compound, space group, system, theory, remark, conduction-band effective mass [m0], measured
cubic ceria, -, -, DFT (LDA), doubtful, 3.40, -
B1 sodium bromide, -, "biaxially strained by -1.5% in the (110) plane, cell otherwise fixed", DFT-PBEsol, -, 0.30, -
rutile magnesium fluoride, -, under uniaxial strain of +1% in the [001] direction, DFT-PBE, -, 0.53, -
hexagonal cadmium sulfide, -, under 1.5 GPa pressure, DFT-PBEsol, -, 0.12, CdS (P63mc) at ambient pressure: electron mass 0.2 m_e (0 K)
O3-ScNaO2, -, "biaxially strained by +2% in the (0001) plane, cell otherwise fixed", DFT-PBE, -, 1.26, -
BPSe4, I-4, -, DFT (LDA), -, 0.74, -
calcium fluoride (CaF2), Fm-3m, -1% (001) biaxial strain, DFT-PBEsol, -, 0.55, -
wurtzite zinc sulfide, P6_3mc, +3% (0001) biaxial strain, DFT-PBEsol, -, 0.16, unstrained ZnS (P63mc): electron mass 0.28 m_e (experimental value quoted from Madelung's 1992 compilation)
CsNaS, P4/nmm, at 1.5 GPa, DFT-PBEsol, -, 0.59, -
Rb2HgO2, I4/mmm, -, GLLB-SC, -, 0.99, -
Li3Sb, Fm-3m, -1.6% uniaxial strain along [110], GLLB-SC, doubtful: the result may have an error that comes from the set-up or the analysis, 0.36, -
wurtzite aluminum nitride, -, +4.5% (0001) biaxial strain, DFT-PBEsol, -, 0.27, -